Simulation summary

With vdW-DF-C09, we obtain for LiLa₂AuO₂Se₂ (No. 115) (remark: without LO-TO splitting) an ω_max(Γ) of 446 cm-1.
In the lab, SiS2 (bulk chain structure of edge-sharing tetrahedra, Ibam) shows a highest zone-centre phonon of 630 cm⁻¹ (Raman). Calculations on silicon disulfide (SiS₂) (No. 33) with GGA-PBEsol (remark: without LO-TO splitting) yield an ω_max(Γ) of 562 cm-1.